Calculated properties

r2SCAN run on hcp Li (P63/mmc) finished: volume per atom = 21.0 Å³/atom [experimental value: volume = 21.34 Å³/atom (78 K, diffraction)]
r2SCAN+rVV10 run on Ag2Cl6ITl (P1) finished: volume per atom = 26.5 Å³/atom
r2SCAN run on Au2LaSn (Fm-3m) finished: volume per atom = 23.6 Å³/atom
r2SCAN+U run on Li2NiO4Zr (I-4m2) finished: volume per atom = 9.6 Å³/atom
r2SCAN+U run on AgFeCr2O8 (P-3m1) finished: volume per atom = 13.7 Å³/atom
r2SCAN+rVV10 run on C13H16Ru (P-1) finished: volume per atom = 8.2 Å³/atom [experimental value: volume = 8.54 Å³/atom (100 K, diffraction)]
r2SCAN+U+rVV10 run on F3Ni (C2/m) finished: volume per atom = 11.5 Å³/atom
r2SCAN run on Fe6Ge6Ho (Cmcm) finished: volume per atom = 14.2 Å³/atom
r2SCAN+rVV10 run on Rb2TeCl4F2 (C2/m) finished: volume per atom = 25.4 Å³/atom
r2SCAN run on OPbYb3 (Pm-3m) finished: volume per atom = 22.0 Å³/atom [experimental value: volume = 22.94 Å³/atom (diffraction)]
r2SCAN run on La4GaSn3 (Pmm2) finished: volume per atom = 31.3 Å³/atom
r2SCAN+rVV10 run on Rb2AgAmBr6 (C2/m) finished: volume per atom = 34.2 Å³/atom
r2SCAN run on Ga2PtSr (Cmcm) finished: volume per atom = 21.7 Å³/atom
r2SCAN run on Sr6RhPt (P-31c) finished: volume per atom = 41.7 Å³/atom
r2SCAN run on B2Mo2Ta (P4/mbm) finished: volume per atom = 11.8 Å³/atom
r2SCAN+U run on O8P2V3 (P2_1/c) finished: volume per atom = 11.6 Å³/atom
r2SCAN+rVV10 run on C15H15N5O2 (P-1) finished: volume per atom = 9.2 Å³/atom
r2SCAN+U+rVV10 run on Br8IrMn2 (C2/m) finished: volume per atom = 27.4 Å³/atom
r2SCAN run on La6Ge3N2 (I4/mmm) finished: volume per atom = 27.3 Å³/atom
r2SCAN run on BRuTa (Pbam) finished: volume per atom = 12.1 Å³/atom
r2SCAN run on ZrTiB4 (Immm) finished: volume per atom = 9.5 Å³/atom
r2SCAN run on CuGaMg6 (I4/mmm) finished: volume per atom = 19.7 Å³/atom
r2SCAN+rVV10 run on EuScSb (I4/mmm) finished: volume per atom = 28.1 Å³/atom
r2SCAN run on AlCaF6Na (P2_1/c) finished: volume per atom = 12.7 Å³/atom [experimental value: AlCaF6Na (P321): volume = 12.95 Å³/atom (diffraction)]